According to rVV10, C2H6Cu in P21/c, No. 14 has a cell volume per atom of 8.0 Å3/atom.

At the r2SCAN level, Na2InBiI6 in R3, No. 146 (-0.5% biaxial strain in the (0001) plane) shows a cell volume per atom of 41.7 Å3/atom.

At the PBEsol level, YScAu2Si2 in P3m1, No. 156 shows a cell volume per atom of 18.5 Å3/atom.

According to CHGNet 0.3.0 (machine-learned potential), Mo3S4 in R-3 (-2.25% uniaxial strain along [1-100]) has a cell volume per atom of 19.8 Å3/atom. Experiment gives unstrained Mo3S4 (R-3) a volume of 18.99 Å³/atom (diffraction).

At the MACE-MPA-0 (machine-learned potential) level, MnCo3 in P63/mmc, No. 194 (-1% biaxial strain in the (0001) plane) shows a cell volume per atom of 10.9 Å3/atom.

According to PBEsol, W5RuNi2 in P-4m2, No. 115 has a cell volume per atom of 14.1 Å3/atom.

At the PBEsol level, Ga4NAs2P in R3m, No. 160 (at 5 GPa) shows a cell volume per atom of 18.1 Å3/atom.

At the LDA level, wurtzite CdS in P63mc (started as wurtzite) shows a cell volume per atom of 23.7 Å3/atom. Measurements on it find a volume of 25.12 Å³/atom (diffraction).

According to PBEsol, Li2SnSe2Te in Cmc21 (at 0.5 GPa) has a cell volume per atom of 26.7 Å3/atom.

At the vdW-DF2 level, NiCu5 in Cmmm, No. 65 shows a cell volume per atom of 12.9 Å3/atom.

According to PET-OMat-S (machine-learned potential), Cu9In2Ge in I4/mmm, No. 139 (I4/mmm order with 67% unlike pairs) has a cell volume per atom of 13.8 Å3/atom.

According to r2SCAN+D3(BJ), PNO2F6 in C2/m (+1% biaxial strain in the (001) plane) has a cell volume per atom of 11.5 Å3/atom.

According to r2SCAN, Y3CuO in P4/mbm, No. 127 has a cell volume per atom of 20.4 Å3/atom.

According to r2SCAN, Si4Se5S in C2/m, No. 12 has a cell volume per atom of 20.6 Å3/atom.

According to r2SCAN, sodium oxide (Na2O) in Fd-3m, No. 227 (+2% biaxial strain in the (111) plane) has a cell volume per atom of 41.6 Å3/atom. As measured, unstrained Na2O (Fm-3m) has a volume of 14.25 Å³/atom (diffraction).

At the rVV10 level, octafluoronaphthalene (C10F8) (at 1 GPa) shows a cell volume per atom of 11.3 Å3/atom. As measured, C10F8 (P21/c) at ambient pressure has a volume of 11.76 Å³/atom (100 K, diffraction).

According to optB88-vdW, HfZrI4Cl2 in C2, No. 5 has a cell volume per atom of 33.2 Å3/atom.

According to r2SCAN+D3(BJ), Mo2Re2SSe7 in Cm (+0.8% uniaxial strain along [001]) has a cell volume per atom of 20.1 Å3/atom.

At the r2SCAN level, Y3ScO6 in R-3, No. 148 (at 4 GPa) shows a cell volume per atom of 13.8 Å3/atom.

According to WC, RbMnBi in P4/nmm, No. 129 (remark: not the ground state) has a cell volume per atom of 32.8 Å3/atom.

According to r2SCAN+D3(BJ), C6H2B2Cl2Se4 in P-1, No. 2 (at 2 GPa) has a cell volume per atom of 16.6 Å3/atom.

At the r2SCAN+D3(BJ) level, PN2Cl5 in P1, No. 1 (at 1.5 GPa) shows a cell volume per atom of 22.2 Å3/atom.

According to HSE06+D3, C5FeO5 in C2/c (at 8 GPa) has a cell volume per atom of 11.7 Å3/atom. When C5FeO5 (C2/c) at ambient pressure is measured, the volume is 16.01 Å³/atom (diffraction).

At the vdW-DF3-opt1 level, LaRuPbSi in P21/m shows a cell volume per atom of 22.1 Å3/atom.

At the r2SCAN+D3(BJ) level, C8H6S2 in P21/c (+0.75% uniaxial strain along [001]) shows a cell volume per atom of 11.5 Å3/atom. When unstrained C8H6S2 (P21/c) is measured, the volume is 11.85 Å³/atom (173 K, diffraction).

According to SevenNet-0 (machine-learned potential), HgBiP in R3m, No. 160 (remark: doubtful: it relaxed to a cell whose proportions differ from the given one's by over 8%) has a cell volume per atom of 29.4 Å3/atom.

At the PBEsol level, Zr2Ti4GeAs2 in Amm2, No. 38 (+2% biaxial strain in the (001) plane) shows a cell volume per atom of 17.6 Å3/atom.

At the LDA level, RbTlF2 in Amm2 shows a cell volume per atom of 20.7 Å3/atom.

According to HSE03, PdAuGa2 in P4/mmm, No. 123 has a cell volume per atom of 15.8 Å3/atom.

At the PBEsol+D3 level, Sr2SnO2S2 in C2/m, No. 12 shows a cell volume per atom of 19.5 Å3/atom.

At the HSE06+D3 level, Ga4Al4Te3SeS4 in P3m1 (-4.5% uniaxial strain along [11-20]) shows a cell volume per atom of 25.2 Å3/atom.

At the SevenNet-l3i5 (machine-learned potential) level, Ru2NiSnSi2 in P4/mmm, No. 123 (remark: doubtful: it relaxed to a cell whose proportions differ from the given one's by over 8%) shows a cell volume per atom of 14.4 Å3/atom.